Compound & Symmetry & Theory & Remark & Result & measured \\
\hline
InNi$_{8}$CuSn$_{2}$ & P3m1, trigonal & MACE-MPA-0 (machine-learned potential) & - & softest optical mode frequency at q = 0 (negative if unstable) 45.43 cm⁻¹ & - \\
Co$_{2}$AlGe & Fm$\bar{3}$m, cubic & PBEsol & - & softest optical mode frequency at q = 0 (negative if unstable) 202.6 cm⁻¹ & - \\
rubidium palladium platinum oxide Rb₂PdPtO₄ & Amm2 & SevenNet-0 (machine-learned potential) & - & softest optical mode frequency at q = 0 (negative if unstable) 58.11 cm⁻¹ & - \\
Rb$_{2}$BaSn$_{2}$Se$_{4}$ & C2/m, monoclinic & PET-OMat-S (machine-learned potential) & - & softest optical mode frequency at q = 0 (negative if unstable) 25.79 cm⁻¹ & - \\
Sn5SiGe6 & P3m1 & GFN1-xTB (tight binding) & - & softest optical mode frequency at q = 0 (negative if unstable) 22.93 cm⁻¹ & - \\
TiNbSb & I4mm & PET-OMat-S (machine-learned potential) & - & softest optical mode frequency at q = 0 (negative if unstable) 163.7 cm⁻¹ & - \\
ordered Cd$_{0.2}$Zn$_{0.8}$S$_{0.4}$Se$_{0.6}$ & Imm2, orthorhombic & Stillinger-Weber (force field) & - & softest optical mode frequency at q = 0 (negative if unstable) 62.87 cm⁻¹ & - \\
MgZn5S6 & C222 & PET-MAD-S 1.6 (machine-learned potential) & - & softest optical mode frequency at q = 0 (negative if unstable) 88.29 cm⁻¹ & - \\
Hf$_{4}$NbS$_{8}$Te$_{2}$ & P3m1, trigonal & r2SCAN+rVV10 & - & softest optical mode frequency at q = 0 (negative if unstable) 12.99 cm⁻¹ & - \\
zinc germanium dinitride (ZnGeN$_{2}$) & R$\bar{3}$m, rhombohedral & PBEsol & - & softest optical mode frequency at q = 0 (negative if unstable) 65.75 cm⁻¹; 589 nm reflectivity 49.71 %; imaginary part of the refractive index at 589 nm 2.801; real part of the complex refractive index at 193 nm 1.512 & ZnGeN2 (alloy, P63mc): refractive index 2.35 (film, at 632.8 nm, rutile prism coupling) \\
PdPt$_{4}$Ni$_{3}$ & I4/mmm, tetragonal & PET-OMat-S (machine-learned potential) & - & softest optical mode frequency at q = 0 (negative if unstable) 74.08 cm⁻¹ & - \\
Pt$_{3}$Ir$_{2}$Al & Cmmm, orthorhombic & r2SCAN & - & softest optical mode frequency at q = 0 (negative if unstable) 31.41 cm⁻¹ & - \\
Mn$_{4}$FePt$_{3}$ & Pmmm, orthorhombic & SevenNet-l3i5 (machine-learned potential) & doubtful: it relaxed to a cell whose proportions differ from the given one's by over 8% & softest optical mode frequency at q = 0 (negative if unstable) -56.56 cm⁻¹ & - \\
Bi2CN2O2 & P63/mmc & GAM & - & softest optical mode frequency at q = 0 (negative if unstable) 18.09 cm⁻¹; average ε$_{∞}$ 6.300; orientationally averaged refractive index in the long-wavelength limit 2.510; linear birefringence (e-ray index minus o-ray index) 0.567 & - \\
Nb$_{3}$Cr$_{2}$Mo$_{3}$ & Immm, orthorhombic & PBEsol & - & softest optical mode frequency at q = 0 (negative if unstable) 110.5 cm⁻¹ & - \\
CdMnTe2 & R3m & SevenNet-0+D3(BJ) (machine-learned potential) & not the ground state & softest optical mode frequency at q = 0 (negative if unstable) 26.17 cm⁻¹ & - \\